Computed values

SevenNet-0 (machine-learned potential) run on trigonal Ir9NbHf2 (P-3m1) finished: average volume per atom = 15 Å3/atom
r2SCAN run on monoclinic Sn3AuSb (P2_1/c) finished: average volume per atom = 28 Å3/atom
MACE-MPA-0 (machine-learned potential) run on rhombohedral Al8Pd7Ni (R3) finished: average volume per atom = 14 Å3/atom
r2SCAN run on ZnGa2Po2Te2 (C2) finished: average volume per atom = 32 Å3/atom
SevenNet-0+D3(BJ) (machine-learned potential) run on orthorhombic NaKO (Cmmm) finished: average volume per atom = 20 Å3/atom
r2SCAN run on Y5Sc3As8 (R-3m) finished: average volume per atom = 23 Å3/atom
PBEsol run on monoclinic ordered In0.8Al0.2As (Cm) finished: average volume per atom = 27 Å3/atom
PBEsol run on triclinic Cu2Ag7 (P-1) finished: average volume per atom = 16 Å3/atom
EAM (force field) run on orthorhombic Mo10W3TiTa2 (Pmmm) finished: average volume per atom = 16 Å3/atom
PBEsol run on rhombohedral AlCu2Co2 (R-3m) finished: average volume per atom = 11 Å3/atom
HSE06 run on beta-Ca3N2 finished: average volume per atom = 18 Å3/atom
SevenNet-0 (machine-learned potential) run on CeS2 (P4/nmm) finished: average volume per atom = 21 Å3/atom; vs experiment: CeS2 (Pnma): volume 22.42 Å³/atom (diffraction)